Calculated properties

DFT-PBEsol predicts that orthorhombic ZnBeS₂ in Pmn2₁ has a static dielectric constant ε0 of 8.3.
DFT-PBEsol gives rhombohedral Ca₄N₂HI in R3̄m a static dielectric constant ε0 of 16.2.
DFT-r2SCAN gives orthorhombic Mg₃ZnSeTeS₂ in Pmm2 a static dielectric constant ε0 of 7.6.
DFT-PBEsol gives monoclinic Sr₂CN₂ClBr in Cm a static dielectric constant ε0 of 7.7.
DFT-PBEsol gives monoclinic Cd₂ZnMg₂S₂Te₃ in Cm (remark: doubtful) a static dielectric constant ε0 of 10.1.
DFT-r2SCAN gives rhombohedral TiHfMg₂O₆ in R3 (+1.5% uniaxial strain along [0001]) a static dielectric constant ε0 of 20.7.
DFT-r2SCAN gives trigonal LaCaNaBr₆ in P3 a static dielectric constant ε0 of 11.5.
DFT-r2SCAN predicts that triclinic Zn₄CdMgSe₄STe in P1 has a static dielectric constant ε0 of 9.1.
DFT-PBEsol predicts that orthorhombic VNa₃S₂Se₂ in Cmm2 has a static dielectric constant ε0 of 3.4.
DFT-PBEsol predicts that LiCu3TiTe4 in P-43m (+4.5% biaxial strain in the (111) plane) has a static dielectric constant ε0 of 11.8.
DFT-r2SCAN gives monoclinic YAcNa₂TeS₃ in Pm a static dielectric constant ε0 of 13.2.
DFT-PBEsol gives cubic ZrAg₃NaSe₄ in P4̄3m a static dielectric constant ε0 of 7.5.
DFT-PBEsol predicts that tetragonal In₃NaP₂Se₂ in P4̄m2 (remark: doubtful) has a static dielectric constant ε0 of 10.9.
DFT-r2SCAN gives rhombohedral AlLaO₃ in R3̄c a static dielectric constant ε0 of 26.8. When it is measured, the static permittivity is 24 (perovskite, 300 K, length-dependent impedance measurement).
DFT-r2SCAN gives rhombohedral Bi₂Ag₃K₃ in R3̄m a static dielectric constant ε0 of 14.0.
DFT-r2SCAN predicts that tetragonal CuBS₂ in I4̄2d has a static dielectric constant ε0 of 9.1.